mBJ predicts that PbCdO2 in C2/m has a calculated band gap of 1.98 eV.

Measurements on unstrained Zr0.5Ti0.5O2 (alloy, Pbcn) find a band gap of 3.65 eV (diffuse reflectance at room temperature). GW (G0W0 from PBEsol) predicts that ordered Zr0.5Ti0.5O2 in I-4m2 (+3% uniaxial strain along [001], other dimensions held) has a calculated band gap of 3.83 eV.

BLYP gives TaTi2RuO8 in Pmmm a calculated band gap of 0.00 eV.

HSEsol gives an atomically thin sheet of SbNbC2 (on the lattice of SbVC2) a calculated band gap of 1.14 eV.